Calculated properties

AlMgNiPt (#216) was studied in PET-OMat-S (machine-learned potential), where its lowest optical phonon frequency at Γ (imaginary shown as negative) equals 124.6 cm⁻¹.

AlBInP3 (#8) was studied in DFT (r2SCAN), where its electron effective mass equals 0.35 m₀.

Within r²SCAN-L, In2N5Sc2Y (#166) (-1.5% biaxial strain in the (0001) plane) is found to have a theoretical E_g of 1.41 eV.

Within DFT (r2SCAN), AsLiSr (#129) (remark: doubtful) is found to have a directionally averaged hole effective mass (harmonic mean) of 0.338 m₀.

ordered In0.8Al0.2P (#160) was studied in DFT-PBEsol, where its elastic constant C13 equals 39.83 GPa, its elastic constant C33 equals 132.5 GPa, its elastic constant C44 equals 30.02 GPa, its Poisson's ratio ν_H in the Hill approximation equals 0.290, its Vickers hardness predicted by an empirical model equals 5.177 GPa and its longitudinal acoustic velocity (polycrystalline average) equals 5.149 km/s.

Within r²SCAN+D4, ordered Mg0.2Cd0.8O (#82) is found to have a theoretical E_g of 0.69 eV.

Within GW (G₀W₀@r²SCAN), N2SiZn (#122) (at 5 GPa) is found to have a theoretical E_g of 4.84 eV.

Within DFT-PBEsol, As3BiGa4 (#38) is found to have a lattice parameter a of 4.112 angstrom, a unit cell dimension b of 8.252 angstrom, a unit-cell parameter c of 11.69 angstrom, a density of 5.966 g cm⁻³ and an avg. NN distance r_NN of 2.487 angstrom.

Within PBEsol+SOC, AgCoInSe3 (#8) (remark: not the ground state) is found to have a total magnetic moment per atom of 0.48 μ_B/atom.

ordered Zn0.5Cd0.5CN2 (#166) (1 + 1 superlattice) was studied in hybrid DFT (HSE06), where its theoretical E_g equals 3.52 eV.

Within DFT-PBEsol, Ba2O6PtTi (#225) (remark: doubtful) is found to have a mean electronic dielectric constant ε_∞ of 7.672, a Tr(κ_L)/3 at 300 K of 6.944 W/mK, a mean κ_lat of the monoisotopic crystal at T = 300 K of 6.974 W/mK and a long-wavelength refractive index n_∞ averaged over polarisation directions of 2.770.

Within HSEsol, Au2CuGe4La2Pt (#21) is found to have a theoretical E_g of 0.00 eV.

Within hybrid DFT (HSE06), CCuLa2Ru (#123) (remark: without LO-TO splitting) is found to have a maximum zone-center phonon frequency (no LO-TO splitting) of 674 cm⁻¹.

Within DFT-PBEsol, B1 OSr is found to have a bulk elastic modulus of 94 GPa. In experiments on OSr (Fm-3m), the bulk modulus is 88 GPa (ultrasonic pulse-echo).

Within rVV10, Hf3S3Se2Te (#156) (remark: without LO-TO splitting) is found to have a maximum zone-center phonon frequency (no LO-TO splitting) of 305 cm⁻¹.

Within DFT-PBEsol, MoZr7 (#123) is found to have a lowest optical phonon frequency at Γ (imaginary shown as negative) of 18.52 cm⁻¹.

At2HSc (#194) was studied in PET-MAD-S 1.6+D3(BJ) (machine-learned potential), where its elastic constant C44 equals 9.80 GPa and its Poisson's ratio ν_H in the Hill approximation equals 0.254.

S6Te2Zr (#12) was studied in DFT (LDA), where its directionally averaged hole effective mass (harmonic mean) equals 0.333 m₀.

Within DFT (r2SCAN), CoNiPd2 (#12) is found to have a density of 10.40 g cm⁻³, an avg. NN distance r_NN of 2.618 angstrom, a lattice parameter a of 8.607 angstrom, a unit cell dimension b of 2.680 angstrom, a unit-cell parameter c of 4.649 angstrom and a β angle of the conventional unit cell of 100.2 deg.

Within PET-OMat-S+D3(BJ) (machine-learned potential), O2Sc (#12) (-1.5% uniaxial strain along [100]) is found to have an atomic volume of 10.6 Å³/atom.

8H-CSi (+1% biaxial strain in the (0001) plane) was studied in DFT-PBEsol (remark: without LO-TO splitting), where its maximum zone-center phonon frequency (no LO-TO splitting) equals 931 cm⁻¹. When unstrained CSi (3-layer polytype, F-43m) is measured, the highest zone-centre phonon is 795 cm⁻¹ (Raman).

AlIn2Y (#123) was studied in rVV10, where its atomic volume equals 23.6 Å³/atom.

Within HSEsol, ordered In0.5Ga0.5S0.5Se0.5 (#160) (-2% biaxial strain in the (0001) plane) is found to have a theoretical direct gap E_g,dir of 1.834 eV.

CuHgZr2 (#123) was studied in hybrid DFT (HSE06), where its formation energy from the elements equals -0.11 eV atom⁻¹.

Within PET-OMat-S (machine-learned potential), RhTi3Zn2 (#99) is found to have a lowest optical phonon frequency at Γ (imaginary shown as negative) of 113.9 cm⁻¹.

AlC3Ge2NSn (#6) was studied in DFT (LDA), where its formation energy from the elements equals 0.14 eV atom⁻¹.

Within HSE06+D3(BJ), HgSe (#62) (-0.75% biaxial strain in the (100) plane) is found to have a theoretical E_g of 0.80 eV. Measurements on unstrained HgSe (F-43m) find a band gap of 0.0 eV (zero-gap material).

LaNaO2 (#166) (on the lattice of LaCuO2) was studied in OFR2, where its theoretical E_g equals 1.66 eV.

Mg2SbAs3 (C2) was studied in optB86b-vdW, where its atomic volume equals 25.5 Å³/atom.

Within PET-OMAD-S+D3(BJ) (machine-learned potential), InSiTe3 (R-3) is found to have an atomic volume of 27.9 Å³/atom.

Pd7Ti (#225) (+3% biaxial strain in the (001) plane) was studied in DFT-PBEsol, where its density of states N(E) averaged over approximately E_F ± 0.2 eV equals 1.042 states/eV per atom, its strain energy E_s equals 12.80 meV atom⁻¹ and its average in-plane stress (tensile positive) equals 4.716 GPa.

Na2ZnSiS2Se2 (Fmm2) (-1.2% biaxial strain in the (010) plane) was studied in hybrid DFT (HSE06), where its theoretical E_g equals 2.13 eV.